When Ga5Ir2 (C2/c) (-3% strain applied along the [010] axis) is calculated with HSE06, the cell volume per atom is 15.9 Å3/atom.
We ran HSE06 on VSiC2 (P3m1) (+1% strain applied along the [11-20] axis) and found that its average DOS within approximately ±0.4 eV of the Fermi level is 0.219 states/eV per atom.
When Sc4AsS4 (C2/m) (+3% uniaxial strain along [100]) is calculated with r²SCAN, the calculated energy gap is 0.00 eV.
We ran PBEsol on GaCuS2 (F-43m) and found that its cell volume per atom is 18.7 Å3/atom. Experimentally, GaCuS2 (I-42d) has a volume of 18.75 Å³/atom (diffraction).